Computed values

## Ba2NiWSe6 [Fm-3m]
PBEsol results
theoretical VBM–CBM gap: 0.00 eV

## orthorhombic SrCaTi₂O₆ [Cmcm, No. 63], -1.5% biaxial strain in the (010) plane
PBEsol results
theoretical VBM–CBM gap: 2.20 eV

## hexagonal NaLiHg [P6̄m2, No. 187], on the lattice of NaAuHg
PBEsol results
theoretical VBM–CBM gap: 0.00 eV

## rhombohedral NbS₂ [R3m, No. 160], at 8 GPa
SCAN results
theoretical VBM–CBM gap: 0.00 eV
observed: NbS2 (2H, P63/mmc) at ambient pressure: band gap 0 eV (a metal, no gap)

## monoclinic PbGe₃Si₂N₈ [Pm, No. 6]
GLLB-SC results
theoretical VBM–CBM gap: 2.35 eV

## monoclinic CaNiSi₂O₆ [C2/c, No. 15]
PBEsol results
theoretical VBM–CBM gap: 1.51 eV

## trigonal ordered Cd₀.₅Zn₀.₅S [P3m1, No. 156], on the lattice of CdZnSe2
PBE0 results
theoretical VBM–CBM gap: 2.58 eV

## monoclinic Sn₂GeSiO₈ [P2/m, No. 10]
GW (G₀W₀@PBE) results
theoretical VBM–CBM gap: 3.30 eV

## ScSbSeTe2, sheet, +1.2% biaxial strain in its plane
HSE06 results
theoretical VBM–CBM gap: 1.25 eV

## monoclinic SrTaNO₂ [C2/m, No. 12]
r²SCAN+SOC results
theoretical VBM–CBM gap: 1.39 eV
observed: SrTaNO2 (tetragonal perovskite, I4/mcm): band gap 2.1 eV (powder, diffuse reflectance)

## tetragonal Tl₁₂NFBr₈ [P4/m, No. 83]
PBE results
theoretical VBM–CBM gap: 1.05 eV

## tetragonal Tl₄PbTe₃ [I4/mcm, No. 140]
PBE0 results
theoretical VBM–CBM gap: 1.07 eV
observed: band gap 0.19 eV (tetragonal, single crystal, ellipsometry / UV-vis diffuse reflectance)